DFT results

## monoclinic LaBi5O9 (Cm, no. 8)
DD-r2SCANH with spin-orbit coupling results
calculated band-gap energy: 2.43 eV

## cubic Sm2TlTe (Fm-3m, no. 225)
HSE06 results
remark: 4f levels left out
calculated band-gap energy: 0.00 eV

## orthorhombic BaCaSn (Pnma, no. 62)
HSE06 results
calculated band-gap energy: 0.60 eV

## monoclinic Cu2In2Se3S (C2, no. 5)
HSE06 results
calculated band-gap energy: 0.91 eV
measured: CuInSe1.5S0.5 (alloy, I-42d): band gap = 1.1 eV (film, 295 K, optical transmission)

## monoclinic Gd5S7 (C2/m, no. 12)
HSE06 results
calculated band-gap energy: 0.00 eV

## trigonal CaZn2P2 (P-3m1, no. 164)
HSE06 results
calculated band-gap energy: 1.51 eV

## cubic BiRhTe (P213, no. 198)
HSEsol results
calculated band-gap energy: 0.41 eV

## tetragonal KCdSb (P4/nmm, no. 129)
r2SCAN+rVV10 results
remark: without spin-orbit coupling
calculated band-gap energy: 0.07 eV

## tetragonal Ga2MoO6 (P42/mnm, no. 136)
HSE06 results
calculated band-gap energy: 2.00 eV

## monoclinic Cd2ZnTe3 (Cc, no. 9)
G0W0 with spin-orbit coupling results
calculated band-gap energy: 1.74 eV

## tetragonal NdAgAs2 (P4/nmm, no. 129)
r2SCAN results
remark: 4f levels left out
calculated band-gap energy: 0.00 eV

## PbMnO(BO3) (Pnma)
HSE06 results
calculated band-gap energy: 2.35 eV